the Ge1 Rh1 V1(201) surface (Pnma, No. 62) was studied in DFT (r2SCAN), where its E$_{vac}$ − E$_{F}$ equals 4.29 eV.
O8 Si1 Ti3 (P$\bar{4}$2$_{1}$m, No. 113) was studied in r2SCAN+U, where its volumetric mass density equals 4.25 g cm⁻³.
O2 Sc2 Se1 (P$\bar{3}$m1, No. 164) was studied in r2SCAN+rVV10, where its volumetric mass density equals 4.70 g cm⁻³, its energy relative to the most stable decomposition products equals 11 meV per atom and its atomization energy per atom equals 6.64 eV per atom.
Pr2Cd3Sb4 (P-3m1) was studied in r2SCAN+rVV10 (remark: 4f moments left out), where its magnetic moment equals 0.00 μB/atom.
Within r2SCAN+rVV10, Mn2 Sb1 Te2 V1 (Cmcm, No. 63) is found to have an average volume per atom of 22.6 Å^3/atom.
Within the RPA on formation and cohesion (on r2SCAN's orbitals), chromium diboride (P6$_{3}$/mmc, No. 194) is found to have a formation energy in the random phase approximation of -0.24 eV per atom and a RPA atomization energy per atom of 5.17 eV per atom. Experiment gives CrB2 (C32, hexagonal, P6/mmm) a formation enthalpy of -31 kcal/mol.
Within DFT (r2SCAN), Ag1 Cu2 Mg1 (P3, No. 143) is found to have a volumetric mass density of 7.19 g cm⁻³, an energy relative to the most stable decomposition products of 27 meV per atom, an atomization energy per atom of 3.17 eV per atom and an electronic DOS g(E$_{F}$) of 0.34 per eV per atom.
the Be1 O6 V2(20$\bar{1}$) surface (C2, No. 5) was studied in DFT (r2SCAN), where its ionization energy equals 9.05 eV.
Within DFT (r2SCAN), Hf1 O6 Pd2 (Pnnm, No. 58) is found to have a magnetic moment of 0.00 μB/atom.
Within DFT (r2SCAN), Hf1 Pd1 Si1 (Pnma, No. 62) is found to have a heat of formation of -0.98 eV per atom.
Co3 Th1 Y1 (Immm, No. 71) was studied in DFT (r2SCAN), where its magnetic moment equals 0.60 μB/atom.
the As2 Cd1 Sn2(001) surface (I4$_{1}$/amd, No. 141) was studied in r2SCAN+rVV10, where its E$_{vac}$ − E$_{F}$ equals 3.97 eV.
Mo2 N4 Zr1 (Pmmn, No. 59) was studied in DFT (r2SCAN), where its calculated smallest direct band-gap energy E$_{g}$,dir equals 0.44 eV.
Within DFT (r2SCAN), Fe2 Pd3 Si1 (P4/mmm, No. 123) is found to have an average volume per atom of 13.8 Å^3/atom.
the Cu1 Fe1 Pt6(211) surface (Fm$\bar{3}$m, No. 225) was studied in DFT (r2SCAN), where its E$_{surf}$ equals 2.07 J m-2.
K1 O6 Os1 Sr1 Ti1 (F$\bar{4}$3m, No. 216) was studied in r2SCAN+U, where its shear elastic modulus equals 115 GPa and its E equals 288 GPa.
Within DFT (r2SCAN), Ni2 V1 W1 (Pm, No. 6) is found to have an average volume per atom of 12.4 Å^3/atom.
Within LAK, Al2 P8 Si3 Zn3 (I$\bar{4}$3m, No. 217) is found to have a calculated smallest direct band-gap energy E$_{g}$,dir of 1.78 eV.
Within DFT (r2SCAN), Mg4 N4 Ta1 (P$\bar{1}$, No. 2) is found to have a magnetic moment of 0.00 μB/atom.
Cu1 Fe1 Lu1 O5 Sr1 (P4mm, No. 99) was studied in r2SCAN+U, where its incompressibility equals 132 GPa.
Within DFT (r2SCAN), the Be4 Li1 P3(001) surface (I$\bar{4}$m2, No. 119) (remark: may be polar) is found to have an E$_{surf}$ of 1.24 J m-2.
Mo1 O5 Pt1 (P2$_{1}$/c, No. 14) was studied in r2SCAN+rVV10, where its volumetric mass density equals 7.64 g cm⁻³, its energy relative to the most stable decomposition products equals 55 meV per atom, its atomization energy per atom equals 5.20 eV per atom and its electronic DOS g(E$_{F}$) equals 0.09 per eV per atom.
Within DFT (r2SCAN), Rb7Mg3Os2Ta2O12F9 (P4/nmm) is found to have a calculated band gap of 0.22 eV.
Within DFT (r2SCAN), the Al2 O5 Si1(100) surface (Pbam, No. 55) is found to have an E$_{surf}$ of 1.34 J m-2.
the Bi3 Ca8 Fe1 N2 O1(100) surface (P4/mmm, No. 123) was studied in r2SCAN+rVV10, where its E$_{surf}$ equals 0.73 J m-2.
Within DFT (r2SCAN), iron trigallide (P6$_{3}$/mmc, No. 194) is found to have a ΔE = E(FM) − E(lowest order, noncollinear included) of 139 meV per magnetic atom.
Within r2SCAN+rVV10, Cd1 Hg1 Mg2 Te4 (Pmn2$_{1}$, No. 31) is found to have an incompressibility of 40 GPa.
Ca2 La1 Mg2 O12 Ta2 Y1 (P1, No. 1) (start: HSE06) was studied in G₀W₀@HSE06, where its minimum direct G0W0 band gap (HSE06 starting point) equals 7.06 eV and its E$_{g}$^dir − E$_{g}$ (HSE06+G0W0) equals 0.02 eV.
Within G₀W₀@r2SCAN, before the exciton, cesium magnesium fluoride (Pm$\bar{3}$m, No. 221) is found to have a calculated G₀W₀ quasiparticle gap (excitonic effects neglected) of 11.44 eV.
Within r2SCAN+U, iron vanadate (I4$_{1}$md, No. 109) is found to have an average volume per atom of 10.1 Å^3/atom. In experiments on FeVO4 (Cmcm), the volume is 11.86 Å³/atom (diffraction).
Within DFT (r2SCAN), Ag4 Ba2 O3 (Cmcm, No. 63) is found to have an average volume per atom of 18.2 Å^3/atom.
Within r2SCAN+rVV10, Ir1 Mo1 O5 (Cmc2$_{1}$, No. 36) (remark: the magnetic order is undecided) is found to have a magnetic moment of 0.10 μB/atom.